Simulation summary

Compound	Symmetry	Functional	Cell volume per atom [Å^3/atom]	lab value
ZnTe	F-43m	PBE+D3(BJ)	27.9	volume = 28.22 Å³/atom (diffraction)
cubic CsPbCl3	Pm-3m	DFT-PBE	37.8	volume = 35.22 Å³/atom (diffraction)
HfTaN2	P-6m2	DFT-PBE	11.2	-
rutile (O₂Ti)	-	DFT-PBEsol	10.3	volume = 10.39 Å³/atom (diffraction)
AuCrO₂	R3̄m	DFT-PBE	12.4	-
BrHg₂P	R3m	PBE+D4	30.1	-
NbO₉Sr₃Ta₂	P3̄m1	DFT-PBEsol	13.0	-
Zr2SnPtS8	C2/m	PBE+D3(BJ)	21.0	-